Computed values

SrRuSi2 in P21/m by the RPA on formation and cohesion (on r²SCAN's orbitals) → ΔEf^RPA -0.53 eV/atom, cohesive energy E_coh from ACFDT-RPA 4.79 eV/atom
Mo₁₆Ni₃₁Rh in Fmm2 by DFT (r2SCAN) → bulk modulus K 257 GPa
Y₂Co₃Ga₉ in Cmcm by DFT (r2SCAN) → magnetization M 0.0 Bohr magnetons per atom
TiV₂Mo in Immm by r²SCAN+rVV10 → maximum local magnetic moment 0.61 μ_B, magnetic polarization J 0.00 T, magnitude of the spin polarization at the Fermi level 0.00 %, energy of the lowest non-ferromagnetic order relative to the ferromagnetic state -5 meV per magnetic atom
PbIBr in Pnma by r²SCAN+rVV10 → bulk modulus K 19 GPa
NbPd₆Ag in P4/mmm, (0 0 1) face by RPBE → RPBE-calculated adsorption energy E_ads for CO -1.23 eV
Zn(BF4)F in C2/c by a hybrid's calculation of manganese's light (HSE06 ΔSCF on r²SCAN+U's structure, scaled to measurement) → emission energy Eem of Mn²⁺ 2.167 eV
NdDyTe₂ in R-3m by r²SCAN+rVV10 → mass per unit volume 7.76 g cm⁻³, formation energy with respect to competing phases 23 meV atom⁻¹, density of states at the Fermi level 0.52 per eV per atom